First-principles data

Task: estimate the DFT (r2SCAN) result for tetragonal Ta2VO6 [P4_2/mnm, #136] (+2% biaxial strain in the (100) plane, other dimensions held) (remark: not the ground state).
Answer: net moment 0.33 μB per atom

Task: estimate the TASK result for tetragonal Mn3FePt4 [P4/mmm, #123] (on the lattice of Mn3FeCo4).
Answer: net moment 2.11 μB per atom

Task: estimate the DFT-PBE result for tetragonal V6Rh7Al16 [I4/mmm, #139].
Answer: net moment 0.09 μB per atom

Q: What does r²SCAN+rVV10 give for Co5Ni [Cmmm] (+0.8% uniaxial strain along [100])?
A: The net moment is 1.66 μB per atom.

Q: What does PBEsol+SOC give for MgDy2S3 [P-3m1]?
A: The net moment is 1.47 μB per atom.

Task: estimate the hybrid DFT (HSE06) result for tetragonal Fe7TlN2 [P4/mmm, #123].
Answer: net moment 1.95 μB per atom

Task: estimate the DFT (r2SCAN) result for CrAlF6 [R-3].
Answer: net moment 0.38 μB per atom

Task: estimate the LDA+SOC result for cubic chromium(III) fluoride [Pm-3m, #221].
Answer: net moment 0.75 μB per atom

Task: estimate the DFT (r2SCAN) result for orthorhombic Mn2Fe2Pd3 [Imm2, #44] (+2.25% shear strain between [100] and [010]) (remark: doubtful: it relaxed to a cell whose proportions differ from the given one's by over 8%).
Answer: net moment 2.06 μB per atom

Q: What does MS-PBEl give for monoclinic C2CuN2Se2 [C2/m, #12] (at 0.5 GPa)?
A: The net moment is 0.10 μB per atom.

Task: estimate the DFT (r2SCAN) result for tetragonal Ag2MnSiS4 [I-42m, #121] (spins up-up-down).
Answer: net moment 0.21 μB per atom

Q: What does DFT-PBEsol give for orthorhombic MnCo2Ni4Pt [Fmm2, #42]?
A: The net moment is 1.22 μB per atom.

Task: estimate the AM05 result for monoclinic FeMnS3 [P2_1/m, #11].
Answer: net moment 0.68 μB per atom

Task: estimate the DFT (r2SCAN) result for tetragonal Rb3MnCl5 [I4/mcm, #140].
Answer: net moment 0.56 μB per atom

Q: What does DFT-PBEsol give for cubic Pb2FeNbO6 [Fm-3m, #225] (on the lattice of Pb2AlNbO6)?
A: The net moment is 0.10 μB per atom.

Task: estimate the DFT (LDA) result for hexagonal LaFe2Sn [P6_3/mmc, #194].
Answer: net moment 0.74 μB per atom

Task: estimate the DFT (LDA) result for LiMnBi [P4/nmm] (on the lattice of LiMnSb).
Answer: net moment 1.22 μB per atom

Q: What does DFT-PBEsol give for Mn2CoPt2Pd3 [Amm2]?
A: The net moment is 1.32 μB per atom.

Task: estimate the DFT (r2SCAN) result for tetragonal FeNi3Pt4 [I4/mmm, #139].
Answer: net moment 0.94 μB per atom

Task: estimate the DFT-PBEsol result for rhombohedral Ag2Cr3NbS8 [R-3m, #166] (spins 120° order).
Answer: net moment 0.00 μB per atom

Q: What does TASK give for orthorhombic Ba2CoAuN2 [Pmmm, #47]?
A: The net moment is 0.00 μB per atom.

Task: estimate the DFT (r2SCAN) result for orthorhombic manganese monoboride [Cmcm, #63] (+1.6% biaxial strain in the (010) plane, other dimensions held).
Answer: net moment 1.03 μB per atom
Experimentally, unstrained MnB (Cmcm) has a saturation moment per atom of 0.77 μB (10 K, vibrating-sample magnetometry).

Q: What does PBEsol+SOC give for orthorhombic MgIrRuMnC [Pmmm, #47] (remark: not the ground state)?
A: The net moment is 0.62 μB per atom.

Task: estimate the LAK result for TaMo3Se6Te2 [P3m1].
Answer: net moment 0.07 μB per atom